Computed values

Compound	Symmetry	Case	Theory	Remark	Calculated band gap [eV]	measured
Cu2HgGeS2Se2	C2	-	LDA	-	0.0	-
In4Se3S	R3m	-1% biaxial strain in the (0001) plane	HSE06+D3(BJ)	-	1.4	-
K2NaLiZn2O4	Cm, monoclinic	on the lattice of Rb2NaLiZn2O4	PBEsol	-	1.5	-
RbKBr2	Fm-3m, cubic	on the lattice of RbKCl2	revPBE0	-	6.3	-
rhombohedral perovskite lanthanum aluminium oxide	-	-1.2% uniaxial strain along [1-100]	r2SCAN	-	4.2	unstrained LaAlO3 (R-3c): band gap = 5.6 eV (single crystal, optical measurement)
gamma-InSe	R3m	+1.5% shear strain between [1-100] and [0001]	HSE06+D3	-	1.2	unstrained InSe (γ, R3m): band gap = 1.25 eV (single crystal, 298 K, PL peak energy, exfoliated multilayer flake about 20 nm thick, photoluminescence)
HfCoZn	Cmcm, orthorhombic	+0.75% uniaxial strain along [100]	HSE12s+SOC	-	0.0	-
MgZn3S2Te2	C2	-0.8% uniaxial strain along [100]	HSE06	-	2.6	-
Sc4Nb3Se	Cmmm, orthorhombic	-	PBEsol	-	0.0	-
Li2NaInCl6	R3, rhombohedral	-	MS0	-	4.5	-
MgRh3In2	P-3m1, trigonal	-	HSE06	-	0.0	-
CdHg2ZnS4	Cm, monoclinic	-0.5% uniaxial strain along [100]	TASK	-	1.5	-
MgCd4Hg3Se8	P3m1, trigonal	on the lattice of MgCd4Hg3S8	N12	-	0.2	-
wolframite indium orthotantalate	P2/c, monoclinic	-0.5% uniaxial strain along [010]	HISS	-	6.2	-
CuAlSeTe	I212121, orthorhombic	-	HSE06	-	1.8	-
GaAl2P3	I-4m2, tetragonal	+1.2% uniaxial strain along [001]	SOGGA11-X	doubtful: the pseudopotential, basis or grid may have caused an error	4.1	-
YPdAg4	F-43m, cubic	-	vdW-DF2	-	0.0	-
LiYS2	P4/mmm, tetragonal	-	vdW-DF3-opt1	-	0.2	-
Y6Ge2Te3Se	C2, monoclinic	-	LDA	-	0.0	-
Ti5Te	C2/m	-	HSE06	-	0.0	-
InAlBAs3	Pmn21	on the lattice of InAlBP3	HSE03	-	0.6	-
Ge3Si2C	I-4m2, tetragonal	-	PBEsol+D3(BJ)	-	0.0	-
Ga2Al5P4As3	R3m, rhombohedral	on the lattice of Ga2Al5P4Sb3	HISS	-	1.9	-
Mg3Zn3Se4Te2	P3m1, trigonal	-	HSE12	-	2.2	-